Calculations on monoclinic Ta4Nb2O15 (#8) with HSE06@PBE yield a calculated band gap of 4.76 eV.

With r²SCAN, we obtain for cubic PbCl2 (lead(II) chloride) (#225) an a-axis length of 7.001 Å.

With PBE, we obtain for the (11-20) surface of CsLuS2 (R-3m) (6.0 Å film) a γ_surf of 0.55 J/m².

Calculations on Ba2Mg (I4/mcm) with RPBE yield a density of electronic states g(E) within roughly 0.4 eV on either side of the Fermi level of 1.242 states/eV per atom.

Calculations on rhombohedral Be3CdS3Se(11-20) (#160) (3.6 Å thick film) with PBEsol yield a mean NN distance of 2.079 Å, a film thickness (nucleus to nucleus) of 2.995 Å and a smallest interatomic separation of 1.991 Å.

Calculations on cubic Sc3Al(111) (#221) (10.1 Å thick film) with PBEsol yield a workfunction of 3.79 eV.

Calculations on InAlN2 (P3m1) with PBEsol (remark: doubtful) yield an average ε_∞ of 6.846 and a direction-averaged n(0) of 2.616.

Calculations on a neutral Si vacancy in beta-Si3N4 (P63/m) (28-atom cell) with LDA (remark: doubtful: the moment doesn't fit the electron count, so bands are partly filled on this k-mesh) yield a total spin magnetic moment of the cell of 3.286 Bohr magnetons and a largest on-site spin moment of 0.774 Bohr magnetons.

With PBEsol, we obtain for orthorhombic Nb3CN2(001) (#71) (14.1 Å thick film) a workfunction of 3.45 eV.

With LDA, we obtain for an atomically thin sheet of orthorhombic SnGeSeTe (#26) (thickness 1 layer) (remark: doubtful) an ionisation energy of 4.55 eV.

With LDA, we obtain for orthorhombic Sc2AlN3(010) (#71) (8.9 Å thick film) an ionisation energy of 4.23 eV.

Calculations on neutral Li_i in rhombohedral LN (#161) (40-atom cell, μ_i = μ_i(pure element)) with LDA (remark: doubtful: it includes the strain energy of another functional's geometry) yield a ΔE_f of -1.25 eV.

With PBE, we obtain for tetragonal Ca4PBiO (#107) a calculated widest DOS gap near the Fermi level E_F of 1.085 eV and a calculated energy gap between occupied and unoccupied states of 1.085 eV.

Calculations on orthorhombic Y2AlInN4 (#25) with WC (remark: doubtful: the cell and its end members may not have kept one structure) yield an E_mix (ref. Y3InN4 and Al3InN4, both Pmmm) of 91.21 meV atom⁻¹.

With r²SCAN+D3(BJ), we obtain for As substituting for Se (next to 2 Ge and 1 Sn) in SnGeSe4 (P2/m) (1 in 16) a density of electronic states g(E) within roughly 0.4 eV on either side of the Fermi level of 0.232 states/eV per atom.

With HSE06@PBE, we obtain for La4O2Se3S (Pmc21) a calculated band gap of 2.83 eV.

With PET-MAD-S 1.6 (machine-learned potential), we obtain for neutral Sb_In (next to 2 As and 2 Sb) in orthorhombic In4PAs2Sb (#38) (32-atom cell, μ_i = μ_i(pure element)) a ΔE_f of 1.39 eV.

Calculations on an atomically thin sheet of hexagonal gallium(II) telluride (#194) (thickness 1 layer) with PBE+D3(BJ) yield a mean NN distance of 2.565 Å, a thickness t measured between outermost atomic centres of 5.022 Å and an a-axis length of 4.073 Å.

Calculations on P substituting for S (site 2 of 3) in MgHg4S5 (I-4m2) (20% P) with PBE yield a calculated energy gap between occupied and unoccupied states of 0.000 eV.

Calculations on the (110) surface of NaAgO (F-43m) (6.0 Å film) with PBE yield an ionisation energy of 3.97 eV.

With PBEsol, we obtain for a (100)-oriented film of MgF2 (magnesium fluoride) (thickness ≈ 9 Å) a CBM depth below vacuum of 3.19 eV.

Calculations on a sheet of NiTiCl6 (R3) (2 layers) with PBE+D3(BJ) yield a mean NN distance of 2.354 Å, a thickness t measured between outermost atomic centres of 8.505 Å and an average spacing between neighboring layers of 5.787 Å.

Calculations on YTaO4 (P2/c) with PBE0@PBE yield a calculated band gap of 6.74 eV. As measured, it has an optical gap of 5.1 eV (at an unstated temperature, from absorption and luminescence, on a powder).

With LDA, we obtain for a (11-20) slab of AlN (aluminum nitride) (6.2 Å thick film) a CBM depth below vacuum of 3.19 eV. As measured, AlN (wurtzite, P63mc) has an electron affinity of 1.9 eV (298 K).